DFT results

According to r2SCAN+rVV10, BaAg2GeS4 (I-42m) has a volume per atom of 23.2 A^3/atom. In experiments on it, the volume is 23.36 Å³/atom (diffraction).

According to r2SCAN+rVV10, ordered Ge0.5Si0.5S2 (P21/c) has a magnetic moment per atom of 0.00 μB/atom.

At the r²SCAN level, LaPd2Ga3 (P6/mmm) shows a formation energy from the elements of -0.80 eV per atom.

According to HSE06, Fe15O16 (P1) has a volume per atom of 10.4 A^3/atom.

At the r2SCAN+rVV10 level, La3SbSe2 (Immm) shows a mass per unit volume of 6.35 g/cm³, a decomposition energy (negative if stable) of 8 meV atom⁻¹, an atomization energy per atom of 5.50 eV per atom and a Fermi-level density of states of 0.49 per eV per atom.

According to r²SCAN, MgTi3O (Cmcm) has a formation energy from the elements of -1.07 eV per atom.

At the r²SCAN level, Ca2Pd2Ag (Immm) shows a bulk modulus K of 70 GPa.

At the HSE06 level, cubic BaTiO3 (Pm-3m) shows a calculated band-gap energy of 3.25 eV. In the lab, it shows a band gap of 3.41 eV (thermal gap from high-temperature equilibrium conductivity (above 600 C), conductivity minimum vs PO2).

According to r²SCAN, Sc3CuAl3Si2 (P-62m) has a volume per atom of 16.7 A^3/atom.

According to r2SCAN+rVV10, CsMgTl11 (C2/m) has a formation energy from the elements of -0.04 eV per atom.

According to HSE06, CaFe2O4-type BaGd2O4 has a calculated minimum direct energy gap of 4.68 eV and a calculated band gap with SOC of 4.66 eV.

At the RPBE level, the (100) surface of FeSn3 (Cmce) shows a ΔE_COOH* (RPBE) of 0.16 eV, a ΔE_HCOO* (RPBE) of -0.58 eV and a ΔE_COOH* − ΔE_HCOO* calculated with RPBE of 0.74 eV.